Calculated properties

PbO in Pmn2_1, #31 was studied in vdW-DF2, where its volume per atom equals 22 Å3/atom. Measurements on PbO (P4/nmm) find a volume of 19.88 Å³/atom (300 K, diffraction).
Within PBE+D3(BJ), a nanosheet of ReMoSe4 in C2/m, #12 (1-layer slab) is found to have a cleaving energy of 0.6 J/m².